Relaxed structures from a DFT study of interstitial Au in MgF2 (P42/mnm)

They can include metastable forms and reference structures, such as a clean host or a free molecule. Learned potentials proposed many of the starting structures, and made any amorphous part.

A periodic cell (AuF52Mg26, atomic moments summing to 0.7 μB), relaxed in r2SCAN with forces of up to 0.13 eV/Å left:
79
Lattice="9.2388 0 -3.0447 0 4.6194 -9.1341 4.6194 9.2388 0" pbc="T T T"
Au 9.107 6.7 -11.386
F 8.367 10.124 -10.666
F 10.139 12.914 -10.659
F 10.423 8.584 -10.604
Mg 11.57 11.554 -10.645
Mg 6.642 6.828 -10.549
F 7.752 5.157 -10.256
F 1.802 5.652 -9.343
F 3.237 7.815 -9.166
F 6.011 10.637 -9.173
F 7.814 12.422 -9.177
Mg 9.217 4.543 -9.11
Mg 4.576 4.578 -9.147
F 10.671 5.971 -9.13
F 7.772 7.849 -9.132
Mg 9.251 9.241 -9.133
Mg 4.599 9.251 -9.149
F 10.602 10.68 -9.116
F 12.568 12.267 -9.077
F 5.807 6.097 -8.978
F 5.548 3.684 -7.641
F 3.713 5.46 -7.581
F 8.335 5.517 -7.602
Mg 2.442 6.904 -7.613
Mg 6.924 6.921 -7.586
F 10.156 8.299 -7.642
F 5.537 8.356 -7.624
F 3.698 10.126 -7.636
F 8.328 10.133 -7.627
F 12.938 10.089 -7.634
Mg 6.93 11.519 -7.632
Mg 11.554 11.51 -7.61
F 5.5 12.915 -7.632
F 3.215 3.194 -6.135
F 7.865 3.199 -6.112
Mg 4.638 4.582 -6.114
Mg 9.269 4.599 -6.115
F 6.039 5.987 -6.081
F 10.678 5.987 -6.124
F 3.288 7.791 -6.085
F 7.847 7.849 -6.114
Mg 4.626 9.242 -6.118
Mg 9.253 9.221 -6.119
F 6.021 10.63 -6.111
F 10.651 10.604 -6.112
F 8.431 5.627 -4.654
F 12.973 10.064 -4.658
Mg 2.339 2.286 -4.605
Mg 6.937 2.3 -4.611
F 5.45 3.624 -4.635
F 0.941 3.683 -4.569
F 10.188 3.692 -4.58
F 3.732 5.513 -4.6
Mg 2.333 6.903 -4.588
Mg 6.956 6.925 -4.6
Mg 11.574 6.915 -4.614
F 5.571 8.321 -4.623
F 10.186 8.314 -4.618
F 8.352 10.12 -4.595
F 7.586 3.603 -3.28
F 1.435 1.368 -3.085
F 6.054 1.388 -3.1
F 3.23 3.221 -3.096
Mg 4.639 4.606 -3.1
Mg 9.27 4.731 -3.111
F 6.064 5.967 -3.108
F 10.659 6.079 -3.081
F 3.239 7.813 -3.09
F 7.885 7.805 -3.07
F 12.505 7.782 -3.086
Mg 4.647 9.206 -3.132
Mg 9.291 9.191 -3.096
F 5.556 8.187 -1.702
F 3.874 0.954 -1.622
Mg 2.392 2.285 -1.592
F 3.722 5.519 -1.567
Mg 6.971 6.852 -1.581
F 5.458 3.702 -1.534
Mg 4.761 8.987 -0.174

A periodic cell (AuF52Mg26, charge -1), relaxed in r2SCAN with forces of up to 0.16 eV/Å left:
79
Lattice="9.2388 0 -3.0447 0 4.6194 -9.1341 4.6194 9.2388 0" pbc="T T T"
Au 7.72 5.253 -10.826
F 10.167 8.216 -10.659
F 8.648 10.213 -10.686
Mg 11.613 11.447 -10.661
F 10.129 12.792 -10.668
Mg 6.839 7.529 -10.471
F 6.563 9.36 -9.963
Mg 4.647 4.561 -9.156
F 1.518 5.886 -9.201
Mg 4.687 9.254 -9.174
Mg 4.936 13.533 -9.212
F 10.647 6.014 -9.073
F 3.212 7.805 -9.075
Mg 9.339 9.189 -9.118
F 10.726 10.557 -9.101
F 12.614 12.232 -9.08
F 7.892 12.336 -9.144
Mg 9.316 4.556 -9.045
F 5.878 6.13 -9.016
F 8.064 7.711 -8.938
F 5.652 11.14 -8.929
F 5.612 3.653 -7.652
F 3.701 5.394 -7.601
Mg 2.315 6.812 -7.62
Mg 6.979 6.837 -7.565
F 5.622 8.329 -7.619
F 10.26 8.316 -7.574
F 3.69 10.003 -7.604
F 12.989 10.025 -7.61
F 8.349 10.082 -7.623
Mg 6.986 11.526 -7.575
Mg 11.617 11.453 -7.584
F 1.18 3.842 -7.455
F 8.33 5.389 -7.517
F 3.328 3.081 -6.052
F 7.904 3.103 -6.057
Mg 4.675 4.524 -6.118
Mg 9.299 4.505 -6.06
F 6.039 5.947 -6.079
F 10.691 5.924 -6.121
F 3.274 7.74 -6.114
F 7.899 7.738 -6.074
Mg 4.648 9.155 -6.117
Mg 9.271 9.167 -6.089
F 6.017 10.587 -6.111
F 10.665 10.569 -6.099
Mg 2.305 2.186 -4.591
F 5.575 3.638 -4.62
F 3.73 5.455 -4.634
F 8.41 5.46 -4.58
Mg 6.971 6.828 -4.561
Mg 11.595 6.833 -4.612
Mg 2.369 6.879 -4.575
F 5.587 8.247 -4.614
F 10.174 8.202 -4.593
F 8.252 9.974 -4.606
F 13.04 10.018 -4.619
Mg 6.998 2.192 -4.534
F 0.941 3.609 -4.54
F 10.195 3.604 -4.547
F 5.834 1.313 -3.298
F 3.1 3.205 -3.164
Mg 4.577 4.505 -3.134
Mg 9.334 4.559 -3.054
F 6.028 5.873 -3.117
F 10.746 5.911 -3.093
F 12.577 7.621 -3.129
F 3.289 7.741 -3.066
Mg 4.691 9.148 -3.082
Mg 9.208 9.098 -3.078
F 1.444 1.316 -3.046
F 7.759 3.341 -3.048
F 7.87 7.672 -3.044
F 5.019 3.275 -1.698
F 5.685 8.199 -1.698
F 3.726 0.785 -1.553
F 3.762 5.455 -1.599
Mg 2.432 2.268 -1.541
Mg 6.944 6.647 -1.483

A periodic cell (AuF128Mg64, charge -1), relaxed in r2SCAN:
193
Lattice="-9.2388 -9.2388 0 9.2388 -9.2388 0 0 -9.2388 12.1788" pbc="T T T"
F 1.4 -12.443 0.006
F 6.03 -12.45 0.008
F -1.401 -6.023 0.011
F 3.232 -6.028 0.007
Mg -4.603 -4.611 0.006
Mg -0.006 -4.622 0.006
Au -6.897 -9.226 0.751
F -0.939 -17.589 1.531
Mg -2.311 -16.153 1.514
F -3.711 -14.76 1.509
F -0.898 -12.947 1.51
F 3.712 -12.939 1.522
Mg -2.297 -11.555 1.514
Mg 2.307 -11.544 1.524
Mg 6.976 -11.513 1.542
F 5.521 -10.154 1.514
F -3.669 -10.116 1.527
F 0.914 -10.14 1.522
F -0.89 -8.318 1.513
F 3.717 -8.332 1.522
Mg -2.352 -6.961 1.544
Mg 2.324 -6.927 1.524
F -3.685 -5.496 1.537
F 0.919 -5.532 1.524
F -0.918 -3.73 1.536
Mg 2.376 -16.042 1.612
F 0.943 -14.698 1.562
F -5.555 -13.012 1.563
Mg -6.977 -11.654 1.601
F -8.763 -10.632 1.778
F -5.086 -7.79 1.83
F -3.22 -17.068 3.045
F -1.397 -15.245 3.04
F -3.213 -12.461 3.039
F 6.03 -12.458 3.048
F -1.388 -10.641 3.046
F 3.223 -10.63 3.039
Mg -0.004 -9.227 3.042
Mg 4.634 -9.243 3.04
F 1.408 -7.841 3.039
F -1.398 -6.014 3.048
Mg -0.024 -18.497 3.059
F 1.335 -16.996 3.135
Mg -4.609 -13.873 3.055
Mg 0 -13.835 3.055
Mg 4.637 -13.83 3.054
F -7.769 -12.593 3.149
F 1.401 -12.435 3.062
F -5.943 -10.712 3.135
F 7.676 -10.543 3.142
Mg -4.587 -9.206 3.056
F -3.031 -7.94 3.146
F 3.231 -6.037 3.062
Mg -0.006 -4.639 3.053
F 3.142 -15.09 3.164
F 0.914 -19.402 4.588
F -0.912 -17.562 4.593
F 3.715 -17.543 4.594
Mg -2.294 -16.166 4.561
Mg 2.298 -16.144 4.605
F -3.692 -14.774 4.573
F 5.542 -14.774 4.568
F 0.889 -14.739 4.602
F -5.505 -12.973 4.6
F -0.918 -12.932 4.574
F 3.75 -12.899 4.59
F 8.328 -12.938 4.568
Mg -6.908 -11.564 4.602
Mg 6.898 -11.551 4.592
Mg -2.317 -11.541 4.561
Mg 2.325 -11.535 4.569
F 5.483 -10.164 4.591
F -3.7 -10.147 4.592
F 0.921 -10.148 4.558
F -0.847 -8.307 4.596
F 3.712 -8.323 4.557
Mg -2.264 -6.922 4.593
Mg 2.308 -6.936 4.569
F 0.887 -5.566 4.586
F 1.411 -21.699 6.112
F -1.403 -19.877 6.101
Mg -4.625 -18.461 6.079
Mg 0.002 -18.482 6.089
Mg 4.628 -18.466 6.089
F -3.213 -17.069 6.082
F 1.391 -17.071 6.107
F -6.014 -15.26 6.088
F -1.397 -15.244 6.087
F 3.217 -15.246 6.115
F 7.85 -15.242 6.106
Mg -4.608 -13.87 6.099
Mg 4.624 -13.865 6.083
Mg -9.231 -13.846 6.082
Mg -0.002 -13.838 6.099
F -3.215 -12.463 6.086
F 6.024 -12.471 6.105
F 1.407 -12.45 6.088
F -6.001 -10.638 6.107
F -1.395 -10.639 6.084
F 3.213 -10.619 6.096
Mg 0.02 -9.251 6.083
F 1.42 -7.851 6.096
F -3.202 -7.834 6.103
F -0.916 -22.182 7.592
Mg -2.312 -20.785 7.614
Mg 2.331 -20.771 7.616
F -3.697 -19.381 7.581
F 0.931 -19.37 7.602
F -5.519 -17.551 7.587
F -0.898 -17.565 7.611
F 3.698 -17.578 7.603
Mg -6.93 -16.162 7.611
Mg -2.288 -16.156 7.599
Mg 2.298 -16.178 7.617
Mg 6.947 -16.166 7.616
F -8.325 -14.756 7.596
F -3.695 -14.763 7.612
F 0.907 -14.766 7.616
F 5.55 -14.771 7.591
F 3.72 -12.955 7.598
F -5.518 -12.944 7.616
F -0.914 -12.946 7.613
Mg -2.321 -11.552 7.6
Mg 2.326 -11.548 7.61
F 0.914 -10.159 7.592
F -3.712 -10.145 7.611
F -0.907 -8.331 7.588
Mg 0.004 -23.057 9.107
F -3.218 -21.707 9.128
F 1.387 -21.639 9.104
F -1.35 -19.907 9.109
F 3.226 -19.869 9.142
Mg -4.592 -18.457 9.087
Mg 0.015 -18.482 9.13
Mg 4.614 -18.465 9.13
F -7.849 -17.077 9.112
F -3.183 -17.056 9.095
F 1.402 -17.079 9.142
F 5.985 -17.044 9.111
F 3.244 -15.313 9.104
F -6.012 -15.248 9.106
F -1.385 -15.241 9.128
F 7.854 -15.247 9.132
Mg -4.616 -13.866 9.139
Mg 4.63 -13.897 9.105
Mg 0.008 -13.844 9.139
F -3.224 -12.469 9.126
F 1.404 -12.462 9.105
F -1.423 -10.655 9.097
F 3.245 -10.635 9.111
Mg -0.013 -9.253 9.097
F -3.552 -19.321 10.531
F 8.191 -17.635 10.547
F 1.017 -23.831 10.555
Mg -2.277 -20.804 10.642
F 5.514 -19.39 10.637
F -0.886 -17.56 10.639
F -5.432 -17.49 10.553
Mg -2.288 -16.161 10.645
Mg 6.913 -16.153 10.646
Mg -6.946 -16.14 10.646
F 3.613 -13.127 10.551
Mg 2.341 -11.575 10.642
Mg -2.322 -11.549 10.644
F 0.833 -10.221 10.565
F -0.9 -22.19 10.651
F 3.722 -22.177 10.654
Mg 2.308 -20.794 10.658
F 0.919 -19.384 10.659
F 3.712 -17.565 10.66
Mg 2.323 -16.155 10.658
F -3.698 -14.765 10.659
F 0.909 -14.77 10.654
F 5.537 -14.762 10.652
F -0.91 -12.945 10.66
F 0.894 -25.867 11.912
F -5.494 -20.337 11.904
F 7.777 -19.843 12.14
Mg -4.487 -18.552 12.078
Mg 9.134 -18.418 12.1
F -3.153 -17.108 12.14
F -1.423 -24.474 12.164
F 3.198 -24.459 12.172
Mg 0.04 -23.14 12.157
Mg -4.649 -23.047 12.156
F -3.183 -21.712 12.162
F -1.393 -19.868 12.173
F 3.219 -19.875 12.177
Mg 0.008 -18.466 12.175
Mg 4.623 -18.483 12.175
F 1.411 -17.073 12.177
F 6.021 -17.08 12.176
F 1.432 -12.488 12.171

A periodic cell (AuF128Mg64, charge -1), relaxed in r2SCAN:
193
Lattice="-9.2388 -9.2388 0 9.2388 -9.2388 0 0 -9.2388 12.1788" pbc="T T T"
F 3.175 -15.291 0.028
Mg 0.004 -13.865 0.003
Mg 4.584 -13.903 0.021
F 5.976 -12.485 0.014
F 3.217 -10.657 0.004
F -1.394 -10.645 0.003
Mg -0.001 -9.243 0.001
F 1.397 -7.851 0.004
F -8.891 -10.509 1.342
F -0.909 -17.542 1.491
Mg -2.29 -16.181 1.523
F -3.631 -14.778 1.518
F 0.922 -14.763 1.484
Au -6.236 -13.163 1.459
F -0.906 -12.971 1.54
F 3.687 -12.969 1.532
Mg -2.312 -11.578 1.529
Mg 2.304 -11.559 1.528
Mg 6.958 -11.507 1.514
F -3.706 -10.169 1.512
F 0.912 -10.15 1.522
F 5.517 -10.147 1.528
F 3.695 -8.383 1.522
F -0.9 -8.329 1.523
F -5.255 -8.153 1.487
Mg 2.339 -6.953 1.525
Mg -2.295 -6.925 1.523
F 0.837 -5.597 1.525
F -3.706 -5.547 1.528
F -0.958 -3.733 1.513
Mg 2.223 -16.329 1.601
Mg -7.055 -10.837 1.673
F -7.336 -9.029 2.181
Mg 0.043 -18.39 3.031
F -3.229 -17.079 3.05
Mg 4.611 -13.876 3.037
F 6.008 -12.453 3.038
F 1.384 -12.45 3.041
F -1.401 -10.636 3.041
Mg -0.001 -9.242 3.042
Mg -0.013 -4.567 3.045
F -1.422 -15.252 3.072
F 3.21 -15.292 3.054
Mg -4.522 -13.936 3.134
Mg 0.039 -13.915 3.067
F -3.198 -12.475 3.076
F 3.218 -10.658 3.056
F 7.787 -10.582 3.096
Mg 4.614 -9.251 3.057
Mg -4.571 -9.183 3.054
F -3.149 -7.839 3.072
F 1.394 -7.847 3.051
F 3.34 -6.2 3.115
F -1.387 -6.004 3.054
F -8.017 -12.261 3.177
F -5.839 -10.671 3.226
F 0.961 -16.571 3.303
F 0.943 -5.503 4.549
F 0.973 -19.306 4.585
F -0.988 -17.637 4.616
F 3.683 -17.524 4.564
Mg -2.292 -16.2 4.586
Mg 2.276 -16.081 4.62
F 5.539 -14.762 4.565
F -5.534 -13.016 4.648
F 3.694 -12.963 4.565
F 8.28 -12.978 4.596
F -0.929 -12.946 4.572
Mg -6.896 -11.562 4.614
Mg 2.295 -11.562 4.576
Mg -2.308 -11.54 4.573
Mg 6.923 -11.539 4.564
F 5.517 -10.154 4.589
F -3.653 -10.09 4.596
F 0.911 -10.146 4.564
F 3.687 -8.38 4.6
F -0.899 -8.329 4.575
Mg 2.307 -6.96 4.588
Mg -2.283 -6.911 4.573
F -3.661 -14.796 4.655
F 1.011 -14.557 4.69
F 1.389 -21.687 6.116
F -1.378 -19.902 6.103
F 3.241 -19.885 6.129
Mg 0.008 -18.477 6.089
Mg 4.603 -18.45 6.076
F -3.232 -17.081 6.115
F 6.009 -17.05 6.083
F 1.376 -17.035 6.125
F -6.009 -15.298 6.117
F -1.374 -15.267 6.101
F 3.248 -15.248 6.13
Mg -9.229 -13.857 6.084
Mg -4.617 -13.884 6.138
Mg -0.026 -13.8 6.128
Mg 4.63 -13.847 6.075
F -3.233 -12.457 6.097
F 1.363 -12.388 6.129
F 6.011 -12.445 6.093
F -1.388 -10.654 6.099
F 3.226 -10.649 6.097
Mg -0.002 -9.25 6.084
Mg 4.619 -9.252 6.105
F 1.381 -7.84 6.103
F -1.374 -6.029 6.096
F -0.909 -22.2 7.613
Mg -2.296 -20.791 7.607
Mg 2.307 -20.796 7.627
F -3.7 -19.392 7.622
F 0.919 -19.388 7.617
F -5.537 -17.585 7.624
F -0.913 -17.584 7.617
F 3.692 -17.561 7.606
Mg -6.937 -16.185 7.628
Mg -2.296 -16.176 7.612
Mg 6.928 -16.171 7.602
Mg 2.3 -16.146 7.622
F -8.317 -14.768 7.605
F -3.706 -14.785 7.644
F 5.548 -14.754 7.591
F 0.912 -14.735 7.63
F -5.553 -12.979 7.635
F -0.945 -12.943 7.642
F 3.711 -12.936 7.589
Mg -2.337 -11.542 7.609
Mg 2.314 -11.531 7.626
F -3.717 -10.131 7.593
F 0.916 -10.132 7.608
F -0.927 -8.343 7.596
Mg 0.005 -23.108 9.13
F -3.203 -21.696 9.119
F 1.392 -21.7 9.141
F -1.388 -19.881 9.133
F 3.212 -19.894 9.13
Mg -4.611 -18.477 9.139
Mg 0.007 -18.484 9.131
Mg 4.6 -18.483 9.112
F -7.857 -17.081 9.132
F -3.203 -17.09 9.131
F 1.394 -17.082 9.12
F 6.006 -17.085 9.111
F -6.035 -15.273 9.144
F -1.385 -15.27 9.121
F 3.224 -15.259 9.134
F 7.856 -15.275 9.11
Mg 4.619 -13.847 9.087
F -3.282 -12.463 9.101
F 1.402 -12.45 9.118
F -1.436 -10.65 9.125
F 3.227 -10.629 9.143
Mg -0.018 -9.253 9.112
Mg -4.644 -13.885 9.155
Mg 0.004 -13.845 9.153
F 0.905 -24.007 10.646
F -0.901 -22.193 10.645
Mg -2.292 -20.79 10.649
F 5.464 -19.415 10.617
F -0.89 -17.57 10.645
F 3.681 -17.616 10.626
F 8.295 -17.568 10.598
F -5.491 -17.531 10.638
Mg -2.288 -16.163 10.64
Mg 2.3 -16.201 10.642
Mg 6.937 -16.186 10.628
F 5.582 -14.784 10.553
F -1.02 -13.006 10.619
F 3.76 -12.938 10.596
Mg -2.396 -11.592 10.629
F 0.879 -10.137 10.609
F 3.688 -22.213 10.669
Mg 2.309 -20.794 10.663
F -3.707 -19.404 10.656
F 0.915 -19.39 10.655
Mg -6.946 -16.183 10.679
F -3.722 -14.789 10.663
F 0.894 -14.805 10.655
Mg 2.317 -11.541 10.673
F 1.212 -12.44 11.942
F 7.636 -19.809 12.06
Mg 9.13 -18.509 12.113
F -7.91 -17.109 12.123
F -3.13 -17.103 12.145
F 3.35 -15.441 12.103
Mg 4.753 -13.948 12.082
F -1.407 -24.501 12.15
F -3.159 -21.735 12.151
F 1.385 -21.687 12.175
F -6.121 -19.671 12.157
Mg 4.615 -18.494 12.167
Mg -4.565 -18.433 12.165
F 6.011 -17.078 12.157
F -1.409 -15.263 12.169
Mg -0.051 -13.857 12.16

A periodic cell (AuF128Mg64, charge +3), relaxed in r2SCAN with forces of up to 0.17 eV/Å left:
193
Lattice="-9.2388 -9.2388 0 9.2388 -9.2388 0 0 -9.2388 12.1788" pbc="T T T"
F 1.402 -17.058 0.03
F 3.22 -15.218 0.003
Mg -0.014 -13.875 0.014
F -3.202 -12.486 0.014
F 1.377 -12.469 0.04
F -1.406 -10.635 0.018
F 3.197 -10.605 0.029
F 7.807 -10.577 0.013
Mg -4.609 -9.233 0.022
Mg -0.028 -9.222 0.022
F -3.205 -7.835 0.023
F -1.424 -5.98 0.023
Mg -0.027 -4.586 0
F -1.428 -15.267 0.058
Mg 4.635 -13.844 0.075
F -5.564 -12.866 1.357
Mg -2.384 -16.214 1.52
Mg 2.357 -16.135 1.517
F -3.753 -14.788 1.523
Mg -2.305 -11.559 1.523
Mg -6.965 -11.503 1.465
Mg 2.294 -11.534 1.518
Mg 6.902 -11.505 1.493
F -8.38 -10.153 1.49
F -3.716 -10.177 1.544
F 0.893 -10.145 1.53
F 5.487 -10.126 1.545
F -5.497 -8.296 1.527
F -0.907 -8.307 1.546
F 3.707 -8.251 1.474
Mg 2.25 -6.907 1.476
F 0.868 -5.517 1.498
F -0.892 -17.51 1.606
F 0.879 -14.794 1.573
F -0.918 -12.985 1.581
F 3.719 -12.911 1.565
Mg -2.306 -6.917 1.553
F -3.705 -5.519 1.558
F -0.902 -3.617 1.562
Mg -4.783 -13.722 2.833
Mg 0.184 -18.434 3
F -7.826 -12.442 3.01
F 6.043 -12.45 3.007
F -1.388 -10.665 3.048
F -6.058 -10.593 3.004
F 3.173 -10.595 3.042
Mg -4.609 -9.221 3.042
Mg 4.45 -9.196 2.968
F 1.432 -7.859 3.035
F 3.111 -5.937 2.987
Mg 0.024 -4.619 3.028
F -3.164 -17.243 3.113
F 1.509 -17.06 3.05
F 3.244 -15.219 3.054
Mg 0.104 -13.784 3.057
Mg 4.624 -13.846 3.063
F -3.206 -12.533 3.075
F 1.436 -12.419 3.075
Mg -0.002 -9.235 3.051
F -3.208 -7.829 3.072
F -1.397 -5.983 3.066
F 7.703 -10.41 3.235
F -1.505 -15.169 3.278
F -4.125 -14.854 4.289
F -5.565 -12.868 4.429
Mg -2.309 -18.265 4.524
Mg -6.937 -11.514 4.527
Mg 2.277 -6.917 4.547
F 0.924 -19.415 4.555
F 3.739 -17.57 4.583
F -0.638 -17.489 4.575
Mg 2.393 -16.143 4.575
F 0.985 -14.725 4.559
F 5.567 -14.707 4.589
F -0.87 -12.979 4.646
F 3.77 -12.878 4.586
F 8.408 -12.922 4.579
Mg 6.892 -11.789 4.577
Mg -2.298 -11.51 4.553
Mg 2.341 -11.498 4.571
F -3.722 -10.176 4.558
F 5.436 -10.201 4.568
F 0.909 -10.142 4.579
F -0.895 -8.318 4.575
F 3.761 -8.269 4.591
Mg -2.295 -6.915 4.584
F 0.915 -5.522 4.568
Au -2.391 -15.083 5.048
F -1.517 -19.67 5.886
Mg -4.906 -13.647 6.023
F -3.271 -12.529 6.012
Mg 0.221 -18.497 6.125
F -3.049 -17.383 6.105
F 1.508 -17.069 6.113
F -6.036 -15.205 6.099
F 3.236 -15.216 6.1
F 7.85 -15.227 6.102
Mg -9.202 -13.871 6.108
Mg 0.26 -13.779 6.144
Mg 4.625 -13.844 6.119
F -7.729 -12.512 6.09
F 1.495 -12.389 6.098
F -5.997 -10.682 6.095
F -1.407 -10.663 6.088
F 3.192 -10.597 6.113
Mg -4.59 -9.245 6.091
Mg -0.001 -9.229 6.096
F -3.2 -7.842 6.093
F 1.438 -7.838 6.092
F -0.885 -15.452 6.205
F 6.047 -12.451 6.153
Mg 4.488 -9.236 6.178
F -3.345 -14.972 6.803
F -0.912 -13.013 7.547
F -0.856 -22.091 7.577
F 0.933 -19.465 7.633
F -3.74 -19.382 7.641
F -0.795 -17.682 7.608
F 3.745 -17.585 7.609
Mg -6.962 -16.155 7.638
Mg 2.396 -16.162 7.644
Mg 6.935 -16.159 7.617
F 5.531 -14.763 7.615
F -8.32 -14.747 7.638
F 3.726 -12.909 7.622
Mg -2.292 -11.566 7.602
F -3.715 -10.208 7.601
F 0.908 -10.138 7.613
F -0.897 -8.313 7.608
Mg -2.32 -20.765 7.662
Mg 2.337 -20.802 7.654
F -5.496 -17.488 7.653
Mg -2.19 -16.437 7.717
F 1.008 -14.739 7.671
F -5.469 -12.982 7.698
Mg 2.323 -11.514 7.657
Mg -0.008 -23.073 9.15
F -3.198 -21.693 9.149
F -1.397 -19.853 9.139
Mg 4.638 -18.484 9.13
F -7.824 -17.066 9.15
F 1.425 -17.097 9.116
F 6.039 -17.091 9.131
F -1.447 -15.269 9.079
F -5.961 -15.23 9.12
F 7.837 -15.225 9.129
Mg 4.631 -13.844 9.127
F -3.203 -12.54 9.093
F 1.372 -12.437 9.126
F -1.404 -10.657 9.117
F 3.2 -10.597 9.149
Mg -0.006 -9.228 9.131
F 1.44 -21.718 9.165
F 3.231 -19.898 9.161
Mg -4.644 -18.478 9.198
Mg 0.063 -18.519 9.19
F -3.25 -17.064 9.159
F 3.248 -15.252 9.158
Mg -0.004 -13.856 9.152
Mg -4.714 -13.748 9.327
F 5.519 -19.415 10.645
F 3.709 -17.565 10.637
F -0.912 -17.548 10.635
F 8.33 -17.536 10.649
Mg 6.933 -16.155 10.647
F 5.54 -14.77 10.637
F -0.937 -12.948 10.644
F 3.709 -12.917 10.621
Mg -2.301 -11.536 10.649
F 0.906 -24.006 10.667
F -0.904 -22.178 10.675
Mg -2.307 -20.784 10.68
Mg 2.281 -20.766 10.707
F -3.705 -19.384 10.676
F 0.898 -19.398 10.702
F -5.515 -17.53 10.685
Mg -6.929 -16.159 10.674
Mg 2.302 -16.161 10.65
Mg -2.311 -16.145 10.707
F 0.873 -14.779 10.656
F -3.721 -14.744 10.676
Mg 2.289 -11.532 10.653
F 0.883 -10.133 10.657
F 3.688 -22.127 10.789
Mg 4.603 -18.474 12.142
Mg 4.617 -13.86 12.099
Mg -0.015 -27.668 12.157
F -6.054 -19.822 12.155
F 1.379 -17.077 12.157
F 6.023 -17.104 12.174
F 3.199 -15.232 12.161
F -3.21 -12.446 12.176
F 1.364 -12.434 12.153
